| crystal | symmetry | case | functional | remark | calculated bandgap [eV] | measured |
|---|---|---|---|---|---|---|
| orthorhombic TlI | - | - | HSE06@PBE | - | 2.53 | band gap = 2.8 eV |
| CdMgSSe(11-20) | R3m | 8.3 Å thick film | PBEsol | - | 2.13 | - |
| CsLaS2 | R-3m | - | PBEsol | doubtful | 2.36 | - |
| ScInN2(11-20) | R-3m | 8.2 Å thick film | r²SCAN+D3(BJ) | - | 0.31 | - |
| Y3InGa3AlN8 | Pm | - | PBE | - | 1.05 | - |
| CdZn3Se4 | P-43m | - | PBE | - | 0.91 | CdZn3Se4 (alloy, F-43m): band gap = 2.46 eV (film, 15 K, photoluminescence) |
| Ga2S2Se(010) | Cc | 6.6 Å thick film | HSE06@PBE | - | 2.95 | - |
| SnPtSSe3 | - | 2D sheet | HSE03 | - | 1.37 | - |